DFT results

At the MS2 level, a 2D form of NiSBr shows a density of states N(E) averaged over approximately EF ± 0.2 eV of 0.367 states/eV per atom. According to PBE+D3(BJ), VMn3O8 [R-3m, no. 166] (+2.25% uniaxial strain parallel to [11-20]) (remark: doubtful: the average over energy may be far from the value at the Fermi level itself, and can even change the other way) has an electron spin polarization in an energy window around EF of 42.03 %. According to SCAN, CuSn2SbBr8 [P4mm, no. 99] (remark: doubtful: it includes the strain energy of another functional's geometry) has a formation energy of -0.53 eV/atom. At the DFT-PBEsol level, wurtzite ZnO [P6_3mc, no. 186] (uniaxial strain ∥ [11-20]: +1.5%, transverse dimensions constant) shows a lowest zone-center optical phonon frequency (negative if imaginary) of 90.25 1/cm. According to DFT (LDA), wurtzite HgTe (+0.75% equibiaxial strain in (11-20)) has an E_strained − E_unstrained of 0.721 meV per atom and a direction-averaged in-plane stress σip (positive for tension) of 0.491 GPa. At the DFT-PBE level, 2H-AlN (under 3 GPa pressure) shows a volume of 10.5 Å³ per atom. Measurements on AlN (P63mc) at ambient pressure find a volume of 10.43 Å³/atom (diffraction). At the LDA (VWN) level, MoReS2Se2 [P-6m2, no. 187] shows a density of states N(E) averaged over approximately EF ± 0.2 eV of 0.456 states/eV per atom. According to DFT-PBEsol, a 2D form of Y2OSe2 (lattice fixed to that of Bi2OSe2) has a CBM depth below vacuum of 4.43 eV. At the MACE-MPA-0 (machine-learned potential) level, SrPbSn2O6 [Amm2, no. 38] shows a volume of 13.9 Å³ per atom. According to PET-OMAD-S (machine-learned potential), Mg2CuPAs [P3m1, no. 156] has a compression modulus of 66 GPa. According to DFT-PBEsol, layered Li2MnO3 (-1.5% uniaxial strain parallel to [100]) (remark: not the ground state) has a first-shell O bond distance (max.) of 2.133 Å and a mean lateral strain ε_lat of 0.299 %. According to PBE+D3(BJ), W2S3Se [P-3m1, no. 164] has a density of 8.348 g/cm³, an average nearest-neighbor distance ⟨dNN⟩ of 2.430 Å, a unit-cell parameter a of 3.184 Å and a cell parameter along the c axis of 24.60 Å. At the DFT-PBEsol level, WMo3N4 [P-6m2] shows a volume of 10.0 Å³ per atom. At the PET-MAD-S 1.6 (machine-learned potential) level, ZrO2 [P42/nmc] (remark: without LO-TO splitting) shows a highest optical phonon frequency at Γ of 647 1/cm. In the lab, it shows a highest zone-centre phonon of 648 cm⁻¹ (tetragonal, powder, Raman spectroscopy). According to DFT (LDA), Fe2Pt3Co3 [Cmmm, no. 65] (under 20 GPa pressure) has a density of states N(E) averaged over approximately EF ± 0.2 eV of 0.915 states/eV per atom, an electron spin polarization in an energy window around EF of -14.20 % and a largest on-site spin moment of 2.647 μ_B. At the DFT-r2SCAN level, ZrTi2CrC4 [C2/m, no. 12] (+1% equibiaxial strain in (001)) shows a net spin moment of 0.23 μB per atom. At the DFT-PBE level, Ni4GeSi3 [R3, no. 146] (-3% equibiaxial strain in (0001)) shows a volume of 11.7 Å³ per atom. According to DFT-PBE, Hf3ZrO8 [I-42m, no. 121] (remark: doubtful: it includes the strain energy of another functional's geometry) has a formation energy of -3.60 eV/atom. According to SevenNet-l3i5 (machine-learned potential), Ba4SbNbS8 [C2/m] (-1.2% uniaxial strain along [010]) has an E_strained − E_unstrained of 0.792 meV per atom and a tension-positive uniaxial stress of -0.763 GPa. At the AM05 level, 2H-CuInO2 [P63/mmc] (+2% uniaxial strain along [0001]) shows a volume of 13.7 Å³ per atom. As measured, unstrained CuInO2 (R-3m) has a volume of 13.60 Å³/atom (diffraction). According to PET-MAD-S 1.6 (machine-learned potential), Li8GeO6 [P6_3cm, no. 185] has an elastic stiffness c44 of 62.61 GPa, a Hill-averaged Poisson ratio of 0.219, an aggregate compressional wave velocity VP of 7.625 km/s, a polycrystalline shear wave velocity of 4.574 km/s and a Debye characteristic temperature from elastic data of 718.7 K. At the SevenNet-l3i5 (machine-learned potential) level, Cu2GaAlO4 [P-3m1, no. 164] shows a compression modulus of 164 GPa. According to PBE0@PBE, Ga4AlAs5 [Imm2, no. 44] (+1.5% uniaxial strain parallel to [010]) has a calculated direct gap Eg,dir of 1.962 eV. Measurements on Al0.2Ga0.8As (alloy, F-43m) find a band gap of 1.7 eV (film, host layers of quantum well solar cell). According to DFT-PBEsol, AsNbS4 [I-4, no. 82] (lattice fixed to that of SbNbS4) has an average nearest-neighbor distance ⟨dNN⟩ of 2.308 Å and a mean As-site bond distance (CN = 4) of 2.400 Å.